Formula  Space group  System  Functional  Remark  Result  measured
Ga3BP4  #25  -  PET-OMAD-S (machine-learned potential)  -  θ_D from elastic constants 475.1 K  -
ordered Mo0.5W0.5Se3  #12  -  GAM  -  V/N 23.5 Å³/atom  -
cinnabar-type HgSe  P3221  -  r²SCAN  -  Hill shear modulus 10.67 GPa; Hill-averaged Young's modulus 26.24 GPa; single-crystal elastic constant C11 27.55 GPa; single-crystal elastic constant C12 5.73 GPa; single-crystal elastic constant C13 10.97 GPa  HgSe (F-43m): shear modulus = 14.8 GPa (isotropic average of measured elastic constants)
LiRuBr4  #82  -  GGA-PBEsol  doubtful: a missing or small moment may come from starting with too little spin, or none  lowest zone-center optical phonon frequency (negative if imaginary) 14.82 1/cm  -
Zn3Ga3Sb2AsS3  Cm  -  HSE  doubtful: it includes the strain energy of another functional's geometry  energy relative to the composition-weighted average of ZnGaAsS and ZnGaSbS in their R3m forms 2.813 meV atom⁻¹  -
GeHf3C3Sn  Pmm2  -  r2SCAN+rVV10  -  V/N 18.2 Å³/atom  -
Sc2In3N5  Imm2  -  GGA-PBEsol  -  m_h* (harmonic average over directions) 0.705 mₑ; Hill shear modulus 47.35 GPa; Hill-averaged Young's modulus 127.7 GPa; Poisson's ratio (Voigt–Reuss–Hill average) 0.348; aggregate compressional wave velocity V_P 6.021 km/s  -
Cu2ZnBr4  #111  at 1.5 GPa  GGA-PBEsol  without LO-TO splitting  top zone-centre optical mode 219 1/cm  -
Al2S2Se  #44  -  GGA-PBEsol  -  bulk modulus B 33 GPa  -
K2PdO2  #36  -  MS-B86bl  -  m_h* (harmonic average over directions) 2.599 mₑ  -
Ti4WCo5  #123  -  r²SCAN  doubtful: it includes the strain energy of another functional's geometry  formation enthalpy -0.24 eV atom⁻¹  -
La2Ru2GeSi  P4mm  at 2 GPa  r2SCAN+SOC  -  V/N 21.3 Å³/atom  -
In3GaP3As  Cm  -  MS-PBEl  doubtful: it includes the strain energy of another functional's geometry  formation enthalpy -0.24 eV atom⁻¹  -
fergusonite lutetium niobate  -  +2% biaxial strain in the (001) plane  HSE06+BSE  doubtful  binding energy E_b of the lowest-energy direct exciton 0.836 eV; E_X (lowest bright state) 4.880 eV; refractive index at 589 nm including excitonic effects 2.217  -
ordered In0.6Al0.4As0.4Sb0.6  #160  -  SOGGA11  without LO-TO splitting  top zone-centre optical mode 327 1/cm  -
Fe2P2O7 (ferrous pyrophosphate)  #12  -  mTASK  -  largest on-site spin moment 3.794 μB  -
HfFeIrIn  #216  -  r²SCAN  without LO-TO splitting  top zone-centre optical mode 220 1/cm  -
VNi8  I4/mmm  -  GGA-PBEsol  -  net magnetic moment μ 0.15 μB/atom  -
ScTi  #51  -  r²SCAN  -  bulk modulus B 77 GPa  -
Cr2MoFe6Si3  #71  -  GGA-PBEsol  -  average DOS within approximately ±0.4 eV of the Fermi level 1.018 states/eV per atom; spin polarization near E_F 78.36 %; Γ-point frequency of the computational cell's topmost phonon branch 387.4 1/cm; largest on-site spin moment 1.486 μB  -
LiPF6 (lithium hexafluorophosphate)  #225  -  optB88-vdW  -  V/N 12.3 Å³/atom  -
NbNi4Al5  #123  -  HSE  -  single-crystal elastic constant C33 217.1 GPa; single-crystal elastic constant C44 123.5 GPa; Poisson's ratio (Voigt–Reuss–Hill average) 0.294; aggregate compressional wave velocity V_P 6.752 km/s; speed of sound (shear waves, polycrystal) 3.648 km/s; θ_D from elastic constants 519.8 K  -
ordered Ge0.625Si0.375  #160  -1.2% uniaxial strain along [11-20]  PET-OMAD-S (machine-learned potential)  -  V/N 21.4 Å³/atom  -
CrHfWN3  P3m1  -  r2SCAN+rVV10  -  formation enthalpy -0.80 eV atom⁻¹  -
Ag3NbS2TeSe  #8  +2% biaxial strain in the (001) plane  r²SCAN  -  energy difference ΔE with respect to the unstrained lattice 3.929 meV atom⁻¹; average of the two in-plane principal stresses (tension taken as positive) 1.030 GPa  -
ZrTiTe4  P2/m  +2.4% biaxial strain in the (100) plane  r2SCAN+D3(BJ)  -  V/N 29.8 Å³/atom  -
Ga3AlNP3  Pmm2  -  PET-MAD-S 1.6 (machine-learned potential)  without LO-TO splitting  top zone-centre optical mode 527 1/cm  -
V5Al  #65  -  GGA-PBEsol  -  V/N 13.3 Å³/atom  -
ordered Mg0.8Zn0.2S0.8Te0.2  #82  -  r²SCAN  -  crystal density 2.916 g/cm³; average nearest-neighbor distance ⟨d_NN⟩ 2.439 angstrom; unit-cell parameter a 9.100 angstrom; c 5.755 angstrom; mean Zn–neighbor distance (4 nearest neighbors) 2.369 angstrom; mean Mg–neighbor distance (4 nearest neighbors) 2.533 angstrom  -
Ti3In2Al  P4/mmm  -  GGA-PBEsol  -  average DOS within approximately ±0.2 eV of the Fermi level 0.961 states/eV per atom; Hill shear modulus 60.29 GPa; Hill-averaged Young's modulus 153.5 GPa; single-crystal elastic constant C11 187.6 GPa; single-crystal elastic constant C12 61.66 GPa; single-crystal elastic constant C13 89.93 GPa  -
CaCo2O6  P-31m  +0.75% uniaxial strain along [11-20]  PET-OMat-S (machine-learned potential)  -  lowest zone-center optical phonon frequency (negative if imaginary) 167.7 1/cm  -
SiC (silicon carbide)  #24  -  GGA-PBEsol  -  unit-cell parameter a 4.322 angstrom; unit-cell parameter b 4.487 angstrom; c 8.941 angstrom; crystal density 3.072 g/cm³; average nearest-neighbor distance ⟨d_NN⟩ 1.785 angstrom  SiC (2H, P63mc): density = 3.214 g/cm³